{"formula": "MgReSbBi", "sg": "I4/mmm", "case": "at 2 GPa", "xc": "WC", "theoretical band gap [eV]": 0.00}
{"formula": "O5 Ta2", "sg": "Cmmm, orthorhombic", "case": "-0.5% biaxial strain in the (010) plane", "xc": "LDA", "theoretical band gap [eV]": 2.11, "experiment": "unstrained O5 Ta2 (phase not stated): band gap = 4.2 eV (300 K)"}
{"formula": "alpha-PbO2-type ZnF2", "xc": "HSE06@PBE", "theoretical band gap [eV]": 6.18, "experiment": "ZnF2 (P42/mnm): band gap = 7.0 eV"}
{"formula": "YHfFe4", "sg": "F-43m", "case": "spins ferromagnetic", "xc": "PBEsol", "theoretical band gap [eV]": 0.00}
{"formula": "ZrTiO4", "sg": "Cmmm", "xc": "PBEsol", "theoretical band gap [eV]": 2.07, "experiment": "ZrTiO4 (alloy, Pbcn): band gap = 3.65 eV (diffuse reflectance at room temperature)"}
{"formula": "wurtzite GaAs", "case": "-0.75% biaxial strain in the (0001) plane", "xc": "PBE", "theoretical band gap [eV]": 0.43, "experiment": "unstrained GaAs (phase not stated): band gap = 1.4 eV (direct, absorption edge)"}
{"formula": "Hf1 O2", "sg": "Pa-3, cubic", "xc": "r2SCAN", "theoretical band gap [eV]": 4.44, "experiment": "Hf1 O2 (monoclinic, P21/c): band gap = 5.8 eV"}
{"formula": "wurtzite AlP", "sg": "P6_3mc, hexagonal", "case": "-2% uniaxial strain along [1-100]", "xc": "PBEsol", "theoretical band gap [eV]": 1.56, "experiment": "unstrained AlP (F-43m): band gap = 2.45 eV (300 K, indirect)"}
{"formula": "Ge1 Si9 Ta1 W4", "sg": "I4mm, tetragonal", "xc": "vdW-DF-cx", "theoretical band gap [eV]": 0.00}
{"formula": "C2 Ge2 Hf1 Si3", "sg": "P3m1, trigonal", "case": "at 8 GPa", "xc": "SCAN", "theoretical band gap [eV]": 0.00}
{"formula": "HfTaN", "sg": "Pm", "case": "Pm order with 50% unlike pairs", "xc": "LAK", "theoretical band gap [eV]": 0.00}
{"formula": "SnGe2SiO8", "sg": "Pm", "case": "-4.5% uniaxial strain along [010], other dimensions held", "xc": "PBEsol", "theoretical band gap [eV]": 2.40}
{"formula": "ordered In0.75Ga0.25N", "sg": "Cm, monoclinic", "case": "+1.2% biaxial strain in the (001) plane", "xc": "HSE06", "theoretical band gap [eV]": 0.83}
{"formula": "cotunnite-type SnCl2", "sg": "Pnma, orthorhombic", "xc": "vdW-DF", "theoretical band gap [eV]": 3.25, "experiment": "band gap = 3.9 eV (300 K, diffuse reflectance)"}
{"formula": "GaAlN2", "sg": "P3m1", "case": "-0.5% uniaxial strain along [1-100]", "xc": "PBEsol", "theoretical band gap [eV]": 2.83}
{"formula": "rock-salt TiN", "sg": "Fm-3m", "case": "+2.25% biaxial strain in the (001) plane", "xc": "optB88-vdW", "theoretical band gap [eV]": 0.00, "experiment": "unstrained TiN (rock-salt (B1), Fm-3m): band gap = 0 eV (a metal, no gap)"}